We ran DFT-PBEsol on the (111) L12 Ni3Pt surface [Pm-3m] (6.2 Å thick film) and found that its workfunction is 5.30 eV.
When Zr2Si [I4/mcm] is calculated with DFT-PBEsol, the average volume per atom is 18.8 Å³ per atom. Measurements on it find a volume of 19.29 Å³/atom (diffraction).
We ran GFN1-xTB (tight binding) on ordered In0.25Ga0.75P [Cm] and found that its average volume per atom is 23.2 Å³ per atom.
We ran DFT-PBE on InGaAs2 [Cm] and found that its average volume per atom is 26.6 Å³ per atom.
We ran PBE+D3 on the sodium lithium silver iodide NaLiAg6I8 [F-43m] and found that its calculated energy band gap is 1.86 eV.
We ran DFT-r2SCAN on neutral Nb_Ti in titanium niobium carbide TiNbC2 [R-3m] (simulation box of 28 atoms) and found that its mean outward displacement of first-shell atoms from the defect site is 0.021 Å and its largest host-atom relaxation distance is 0.021 Å.
When the calcium nitride Ca2N [R-3m] is calculated with DFT-PBEsol, the density of states within about 0.2 eV of the Fermi energy is 0.299 states/eV per atom and the average Fermi velocity is 4.590 10⁵ m/s.
When AlInGa2S6 [R3] is calculated with DFT-HSE06 (remark: doubtful: it includes the strain energy of another functional's geometry), the energy of mixing ΔE_mix (reference states: InGaS3 and AlGaS3, both in space group R3c) is 1.628 meV/atom.
When the (100) SnSi2Ge3 surface [I-4m2] (4.1-Å-thick slab passivated with hydrogen) is calculated with DFT-PBEsol, the centre-to-centre vertical distance between the film's highest and lowest atoms other than hydrogen is 2.133 Å and the smallest separation between two non-hydrogen atoms is 2.376 Å.
When the (110) thortveitite-type Cd2As2O7 surface (11.1 Å thick film) is calculated with DFT-PBE, the nearest-neighbor distance averaged over all atoms is 1.818 Å, the vertical distance between the film's topmost and bottommost nuclei is 10.14 Å and the minimum nearest-neighbour distance is 1.705 Å.
We ran DFT-PBE on the (11-20) ordered GaP0.4As0.6 surface [R3m] (6.0 Å thick film) and found that its electron affinity χ is 4.74 eV.
We ran DFT-r2SCAN on neutral V_S in ordered PbS0.5Se0.5 [R-3m] (28-site supercell, all Δμ = 0 relative to the elemental phases) (remark: doubtful) and found that its formation enthalpy is 2.29 eV.